Computed values

NbTi₃Si₄ (space group Pmmm) was studied in PET-MAD-S 1.6 (machine-learned potential), where its volume equals 14.8 Å³/atom.
Within SCAN, rock-salt VC (space group Fm-3m) (-1% biaxial strain in the (001) plane) is found to have a volume of 8.8 Å³/atom. Experimentally, unstrained VC (Fm-3m) has a volume of 9.14 Å³/atom (diffraction).
A15 Nb₃Pt (space group Pm3̄n) (at 4 GPa) was studied in LAK, where its volume equals 17.9 Å³/atom. Experimentally, Nb3Pt (Pm-3n) at ambient pressure has a volume of 17.13 Å³/atom (diffraction).
Within LDA, Ti3NbSi8 (space group Amm2) is found to have a volume of 13.8 Å³/atom.
Within PBE+U, Sr3NiV2O9 (space group P-3m1) is found to have a volume of 12.0 Å³/atom.
Pb2TiHfO6 (space group P4/mmm) was studied in GGA-PBE, where its volume equals 13.5 Å³/atom.
Within GGA-PBE, Ba₂CaTi₃O₉ (space group P4/mmm) is found to have a volume of 12.7 Å³/atom.
AlB₃N₄ (space group P4̄3m) was studied in GFN1-xTB (tight binding), where its volume equals 7.2 Å³/atom.
LuGa2AlO6 (space group R3) (R3 order with 46% unlike pairs) was studied in SevenNet-l3i5 (machine-learned potential), where its volume equals 10.4 Å³/atom.
Within SevenNet-0 (machine-learned potential), Ti₂CoPtSi₂ (space group P2₁/m) (+3.6% uniaxial strain along [100]) is found to have a volume of 14.1 Å³/atom.
1T-TiSe₂ (at 1.5 GPa) was studied in LDA, where its volume equals 19.2 Å³/atom. As measured, TiSe2 (P-3m1) at ambient pressure has a volume of 21.80 Å³/atom (diffraction).
Cd₅ZnS₂Se₄ (space group P3m1) was studied in PET-OMat-S (machine-learned potential), where its volume equals 27.6 Å³/atom.
ZrSiC₂ (space group P3m1) (P3m1 order with 25% unlike pairs) was studied in GGA-PBEsol, where its volume equals 13.2 Å³/atom.
SnGe7Si2 (space group R3m) (+0.75% biaxial strain in the (0001) plane) was studied in PET-OMat-S (machine-learned potential), where its volume equals 24.6 Å³/atom.
BiAlO3 (space group Pmm2) (at 3 GPa) was studied in MACE-MPA-0 (machine-learned potential), where its volume equals 12.5 Å³/atom.
Within MACE-MPA-0 (machine-learned potential), Sn₃Si₄Ge₇ (space group R3m) (R3m order with 43% unlike pairs) is found to have a volume of 24.7 Å³/atom.
Within GGA-PBEsol, orthorhombic CaCl2 (space group Pnnm) (-2% biaxial strain in the (100) plane) is found to have a volume of 26.7 Å³/atom. In experiments on unstrained CaCl2 (Pnnm), the volume is 28.09 Å³/atom (diffraction).
Within GFN1-xTB (tight binding), GeSi5N8 (space group F-43m) is found to have a volume of 9.2 Å³/atom.
CdGeSe₂ (space group I4/mcm) was studied in LDA (remark: doubtful: it relaxed to a cell whose proportions differ from the given one's by over 8%), where its volume equals 22.5 Å³/atom.
Within SevenNet-l3i5 (machine-learned potential), Cr₄S₃Se₃ (space group R3) (+1.6% uniaxial strain along [0001]) is found to have a volume of 19.0 Å³/atom.
Nb₄Se₅Te₃ (space group P3m1) was studied in PBE+D3(BJ), where its volume equals 22.7 Å³/atom.
Within optB88-vdW, PbSnO₃ (space group Amm2) is found to have a volume of 14.5 Å³/atom. As measured, PbSnO3 (Fd-3m) has a volume of 15.39 Å³/atom (diffraction).
hcp Cu (space group P63/mmc) (+1% biaxial strain in the (11-20) plane) was studied in MEAM (force field), where its volume equals 11.9 Å³/atom. In the lab, unstrained Cu (Fm-3m) shows a volume of 11.60 Å³/atom (diffraction).
Within PET-OMat-S (machine-learned potential), Zr2NCl (space group P-6m2) (-1.2% biaxial strain in the (0001) plane) is found to have a volume of 15.0 Å³/atom.